HSE06 predicts that Sr4Ti4Ge5O22 (space group P2_1/c, No. 14) has a computed Eg of 3.90 eV.
r²SCAN gives Mn2CoAs3 (space group P-3m1, No. 164) a computed Eg of 0.00 eV.
HSE06 predicts that CaSO3 (space group P63) has a computed Eg of 4.12 eV.
r²SCAN gives Ga2N (space group Cm) a computed Eg of 0.00 eV.
r²SCAN+rVV10 gives Cd9Te7Se2 (space group F222) a computed Eg of 1.05 eV.
HSEsol predicts that Ag15InAl16Se24S8 (space group P1) has a computed Eg of 1.41 eV.
HSE06 predicts that Ca8Mn15SiBP15 (space group P1) has a computed Eg of 0.95 eV.
HSE06 gives CsAlS3 (space group P21/c) a computed Eg of 3.72 eV.
r²SCAN gives Hf3W2NiCu3 (space group I4mm, No. 107) a computed Eg of 0.00 eV.
HSE06 predicts that Pb2O3 (space group R-3) has a computed Eg of 2.65 eV.
HSE06 predicts that Be3N2 (space group P6_3/mmc, No. 194) has a computed Eg of 4.64 eV. Experimentally, Be3N2 (Ia-3) has a band gap of 3.8 eV (film, ellipsometry).
HSE06 gives GdAg24AlRh6F48 (space group P-1) a computed Eg of 2.79 eV.
DD-r²SCANH with spin-orbit coupling gives WO3 (space group Ima2, No. 46) a computed Eg of 3.57 eV. In the lab, WO3 (P21/c) shows a band gap of 2.7 eV (n-type).
HSE06 gives MgBe10C4N2 (space group P-4m2, No. 115) a computed Eg of 2.43 eV.
HSE06 predicts that GdLuGaAlO6 (space group P21) has a computed Eg of 6.71 eV.
HSE06 gives Ta2O5 (space group P6/mmm, No. 191) a computed Eg of 3.98 eV. In the lab, Ta2O5 (phase not stated) shows a band gap of 4.2 eV (300 K).
r²SCAN+rVV10 gives W18ReS35 (space group P3m1, No. 156) a computed Eg of 1.03 eV.
HSE06 gives PbHf4Zr3O16 (space group P1, No. 1) a computed Eg of 3.84 eV.
HSEsol predicts that In23NbSb8S48 (space group Pm, No. 6) has a computed Eg of 0.88 eV.
r²SCAN+rVV10 gives PdO2 (space group C2/m) a computed Eg of 0.95 eV.
HSE06 gives BiOS (space group I4/mmm, No. 139) a computed Eg of 1.09 eV.
r²SCAN+rVV10 gives antifluorite Li2S a computed Eg of 3.81 eV.
r²SCAN predicts that CrV2MoN5 (space group P63mc) has a computed Eg of 0.00 eV.
HSE06 gives V2SiS4 (space group Pnma, No. 62) a computed Eg of 2.70 eV.
r²SCAN gives PrCoSn2 (space group P2_1/m, No. 11) (remark: 4f levels left out) a computed Eg of 0.00 eV.
r²SCANh gives Cu8HgCd15In7BS32 (space group P1) a computed Eg of 1.29 eV.
r²SCAN gives BaSi4O9 (space group P321, No. 150) a computed Eg of 5.32 eV.
HSE06+D3 predicts that As23Se2S24Br23 (space group P1, No. 1) has a computed Eg of 1.79 eV.
HSE06 predicts that Rb2CaHgF6 (space group P-3m1, No. 164) has a computed Eg of 5.21 eV.
r²SCAN gives Ti6TaZn3Ga18 (space group R-3, No. 148) a computed Eg of 0.00 eV.
HSE06 predicts that CaV2O5 (space group Pmmn) has a computed Eg of 3.31 eV.
HSE06 predicts that GaSiTe (space group R-3m, No. 166) has a computed Eg of 1.21 eV.